* monoclinic elemental chlorine [C2/m, no. 12]: HSE06+D3 theoretical band gap 3.85 eV
* orthorhombic tantalum(V) oxide [Pbam, no. 55], under uniaxial strain of +2% in the [100] direction: PET-OMAD-S+D3(BJ) (machine-learned potential) (remark: doubtful: it relaxed to a cell whose proportions differ from the given one's by over 8%) volume 16.5 Å³/atom; vs experiment: unstrained Ta2O5 (Pmmm): volume 12.73 Å³/atom (diffraction)